NaLiCa6N2 (P-6m2) by DFT (PBEsol) -> mean density of states in a window of roughly ±0.4 eV centred on E_F 0.553 states/eV per atom
C40 tantalum disilicide(0001) slab, 4.4 Å thick by PET-MAD-S 1.6 (machine-learned potential) -> surface energy σ 2.3 J m-2
akimotoite (MgSiO3) (R-3) by r2SCAN+rVV10 -> theoretical band gap 6.5 eV [expt.: MgSiO3 (enstatite, Pbca): band gap = 8.8 eV (300 K, normal-incidence specular reflectance)]
TlGaTe2 (I4/mcm), (101) surface, 5.3 Å film by HSE06@PBE -> theoretical lowest direct bandgap 1.156 eV
Ni2MnGa (I4/mmm), (100) surface, 7.5 Å film by DFT (PBEsol) -> net spin moment 1.0 μB per atom
Sc3InAlN5(010) slab (No. 44), 4.5 Å thick by vdW-DF (remark: doubtful: it includes the strain energy of another functional's geometry) -> surface energy σ 1.0 J m-2
α-cristobalite SiO2 (P41212), (100) surface, 7.6 Å film by MS2 -> theoretical band gap 6.1 eV [expt.: bulk SiO2 (quartz, P3121): band gap = 9.3 eV (single crystal, 298 K, indirect)]
Y2CoGa8 (No. 123), In(Ga) defect (site 3 of 3), doped with 6.25% indium by DFT (PBEsol) -> mean density of states in a window of roughly ±0.4 eV centred on E_F 0.322 states/eV per atom
Al3Ni2 (No. 166) by DFT (r2SCAN) -> mean density of states in a window of roughly ±0.4 eV centred on E_F 0.631 states/eV per atom
hafnium silicate (No. 4) by DFT (PBEsol) -> volume 21 Å3/atom [expt.: HfSiO4 (I41/amd): volume = 10.73 Å³/atom (diffraction)]
TaMo3S8 (No. 25) by PBE+D3(BJ) -> mean density of states in a window of roughly ±0.4 eV centred on E_F 0.231 states/eV per atom
InGaBAs3(11-20) slab (No. 156), 3.9 Å thick by DFT (PBE) -> CBM depth below vacuum 3.8 eV
monoclinic hafnium oxide(010) slab (No. 14), 5.2 Å thick by RPBE (remark: doubtful: it includes the strain energy of another functional's geometry) -> surface energy σ 2.3 J m-2
Hf3Ti3O (No. 8), Zr(Hf) defect (site 2 of 2), doped with 8.33% zirconium by DFT-LDA -> mean density of states in a window of roughly ±0.4 eV centred on E_F 0.890 states/eV per atom
Ag2PdSn(001) slab (No. 59), 10.3 Å thick by DFT-LDA -> mean nearest-neighbour (NN) spacing 2.772 angstrom, slab thickness d between the centres of the outermost atoms 8.485 angstrom, minimum interatomic distance 2.745 angstrom
Sb4S3Se3 (P2/m), sheet, 3 layers by PET-MAD-S 1.6+D3(BJ) (machine-learned potential) -> cleaving energy 0.3 J m-2
wurtzite MgO (P63mc), neutral Mg interstitial, 36-atom cell by PBEsol+D3 -> theoretical largest gap near E_F 2.996 eV, theoretical energy gap between occupied and unoccupied states 0.000 eV [expt.: undoped MgO (rock-salt, Fm-3m): band gap = 7.8 eV (approximate)]
HgSnCO (No. 160) by WC (remark: doubtful: it includes the strain energy of another functional's geometry) -> formation energy from the elements 0.1 eV atom⁻¹
nickel monosilicide(110) slab (No. 59), 8.9 Å thick by rSCAN (remark: doubtful: it includes the strain energy of another functional's geometry) -> surface energy σ 1.0 J m-2
GeSi2O6 (C2), In substituting for Ge, 1 in 4 by DFT (PBE) -> total magnetic moment per cell 1 μB, maximum local spin moment 0.125 μB
tantalum disulfide (No. 166), ultrathin sheet, 4-layer-thick film by PBE+D3(BJ) -> mean nearest-neighbour (NN) spacing 2.466 angstrom, distance between the outermost atomic planes 20.92 angstrom, mean spacing of neighbouring layers 5.944 angstrom
ordered Cd0.6Hg0.4Se (No. 119) by PET-OMAD-S (machine-learned potential) -> volume 28 Å3/atom
α-tin(311) slab (No. 227), H-terminated 12.0 Å slab by DFT (PBE) -> centre-to-centre vertical distance between the film's highest and lowest atoms other than hydrogen 10.39 angstrom, minimum pair distance r_min (H atoms omitted) 2.844 angstrom
boron arsenide (No. 194), ultrathin sheet, 1L by DFT (r2SCAN) -> ionisation energy 5.1 eV